Calculated properties

[LDA] VPdPt (#59): D(E) averaged from about 0.4 eV below to about 0.4 eV above E_F = 0.793 states/eV per atom
[HSEsol+SOC] Lu2Pd5B4 (Fmmm): D(E) averaged from about 0.4 eV below to about 0.4 eV above E_F = 0.373 states/eV per atom
[mBEEF] ZrPdCuIn (#216): D(E) averaged from about 0.4 eV below to about 0.4 eV above E_F = 0.408 states/eV per atom
[PBEsol] Cu6S3Se2Te (R3m): D(E) averaged from about 0.4 eV below to about 0.4 eV above E_F = 0.734 states/eV per atom
[PBEsol] Mn2Ga2Si (P-3m1), spins alternating (11-20) planes: D(E) averaged from about 0.4 eV below to about 0.4 eV above E_F = 0.866 states/eV per atom, largest single-site spin moment (m_max) = 1.428 μ_B, total energy relative to the ferromagnetically initialized calculation = 94.40 meV per Mn atom
[PBEsol+SOC] RuMn (#123): D(E) averaged from about 0.4 eV below to about 0.4 eV above E_F = 1.152 states/eV per atom, largest single-site spin moment (m_max) = 1.631 μ_B, maximum on-site orbital magnetic moment (absolute value) = 0.011 μ_B
[MS-PBEl] Lu3Fe2Co6Ni (R-3m): D(E) averaged from about 0.4 eV below to about 0.4 eV above E_F = 0.730 states/eV per atom, spin polarisation in the vicinity of the Fermi level = -47.61 %, largest single-site spin moment (m_max) = 2.635 μ_B
[HSE06] TiNiAl6 (#12), C2/m ordered phase, 83% dissimilar pairs: D(E) averaged from about 0.4 eV below to about 0.4 eV above E_F = 0.308 states/eV per atom
[N12] Zr5SSe4Te5 (P3m1): D(E) averaged from about 0.4 eV below to about 0.4 eV above E_F = 0.317 states/eV per atom
[HSEsol] VSn2 (#70): D(E) averaged from about 0.4 eV below to about 0.4 eV above E_F = 0.474 states/eV per atom
[r²SCAN] CrPt5P (#123), ferromagnetic (100) planes stacked antiferromagnetically: D(E) averaged from about 0.4 eV below to about 0.4 eV above E_F = 0.707 states/eV per atom, largest single-site spin moment (m_max) = 3.333 μ_B, E − E(FM start) = 129.8 meV per Cr atom
[r²SCAN] Tl2PbSe3 (P-1), on the lattice of Tl2GeSe3: D(E) averaged from about 0.4 eV below to about 0.4 eV above E_F = 0.236 states/eV per atom
[MVS] CrPd9Ag2 (#123), ferromagnetic (100) planes stacked antiferromagnetically: D(E) averaged from about 0.4 eV below to about 0.4 eV above E_F = 1.124 states/eV per atom, largest single-site spin moment (m_max) = 3.535 μ_B
[WC] hematophanite (Pb4Fe3O8Cl), P = 3 GPa: D(E) averaged from about 0.4 eV below to about 0.4 eV above E_F = 0.388 states/eV per atom, spin polarisation in the vicinity of the Fermi level = -46.14 %, largest single-site spin moment (m_max) = 3.758 μ_B; vs measured: Pb4Fe3O8Cl (P4/mmm) at ambient pressure: ordered moment = 3.94 μB (for Fe, 10 K, neutron powder diffraction)
[r²SCAN] Ti2Co3Ge (#194), at the lattice parameters of Hf2Co3Ge: D(E) averaged from about 0.4 eV below to about 0.4 eV above E_F = 1.160 states/eV per atom
[HSE06] TaMoCo4 (P-3m1): D(E) averaged from about 0.4 eV below to about 0.4 eV above E_F = 0.487 states/eV per atom, spin polarisation in the vicinity of the Fermi level = -13.00 %, largest single-site spin moment (m_max) = 2.221 μ_B
[HSE06] VGe2 (#62): D(E) averaged from about 0.4 eV below to about 0.4 eV above E_F = 0.490 states/eV per atom
[mBEEF] UCo2Si2 (#69), under biaxial strain of +3% in the (001) plane: D(E) averaged from about 0.4 eV below to about 0.4 eV above E_F = 0.780 states/eV per atom, spin polarisation in the vicinity of the Fermi level = 21.21 %, largest single-site spin moment (m_max) = 2.060 μ_B
[vdW-DF-cx] ZrTi3B2 (#2): D(E) averaged from about 0.4 eV below to about 0.4 eV above E_F = 0.800 states/eV per atom
[LDA] Pd3Ni3GeSi5 (#99): D(E) averaged from about 0.4 eV below to about 0.4 eV above E_F = 0.302 states/eV per atom
[PBEsol] Co4AlB (#97), spin spiral, turn angle 120°: D(E) averaged from about 0.4 eV below to about 0.4 eV above E_F = 1.448 states/eV per atom, largest single-site spin moment (m_max) = 0.625 μ_B, energy referenced to the solution from a parallel initial spin alignment = 56.33 meV per Co atom
[HSE06] Zr2Nb2Cr6CoNi (P2/m), on the lattice of Ta2Nb2Cr6CoNi: D(E) averaged from about 0.4 eV below to about 0.4 eV above E_F = 0.784 states/eV per atom
[r²SCAN] Cu3AsSeS3 (#8): D(E) averaged from about 0.4 eV below to about 0.4 eV above E_F = 0.218 states/eV per atom
[MVS] Cu5O8 (#216) (remark: doubtful): D(E) averaged from about 0.4 eV below to about 0.4 eV above E_F = 0.510 states/eV per atom, spin polarisation in the vicinity of the Fermi level = 80.39 %, largest single-site spin moment (m_max) = 0.705 μ_B
[r²SCAN] LaY5As6 (#12), under biaxial strain of +2% in the (010) plane: D(E) averaged from about 0.4 eV below to about 0.4 eV above E_F = 0.082 states/eV per atom, strain energy per atom = 10.10 meV/atom, average in-plane stress (tensile positive) = 3.114 GPa
[PBEsol] Si2CP4 (Aea2): D(E) averaged from about 0.4 eV below to about 0.4 eV above E_F = 0.151 states/eV per atom
[PBEsol] Y6TaO12 (#148): D(E) averaged from about 0.4 eV below to about 0.4 eV above E_F = 0.550 states/eV per atom
[PBEsol] Pd3NiSn2Sb6 (R-3), +1.5% biaxial strain in the (10-10) plane, other dimensions held: D(E) averaged from about 0.4 eV below to about 0.4 eV above E_F = 0.449 states/eV per atom, strain energy per atom = 6.138 meV/atom, average in-plane stress (tensile positive) = 2.896 GPa
[r2SCAN+D3(BJ)] C18H12CuS12 (#2), under biaxial strain of -0.75% in the (010) plane: D(E) averaged from about 0.4 eV below to about 0.4 eV above E_F = 0.136 states/eV per atom, strain energy per atom = 0.170 meV/atom, average in-plane stress (tensile positive) = -0.274 GPa
[BLYP] W5Si3 (I4/mcm), +1.6% biaxial strain in the (110) plane: D(E) averaged from about 0.4 eV below to about 0.4 eV above E_F = 0.606 states/eV per atom
[r²SCAN] TaNbZn4Tl2 (P4/mmm), -1% biaxial strain in the (110) plane: D(E) averaged from about 0.4 eV below to about 0.4 eV above E_F = 0.264 states/eV per atom, strain energy per atom = 2.572 meV/atom, average in-plane stress (tensile positive) = -2.428 GPa
[r2SCAN+D3(BJ)] VWS3Se (#156), P = 4 GPa: D(E) averaged from about 0.4 eV below to about 0.4 eV above E_F = 0.187 states/eV per atom, spin polarisation in the vicinity of the Fermi level = -49.58 %, largest single-site spin moment (m_max) = 0.885 μ_B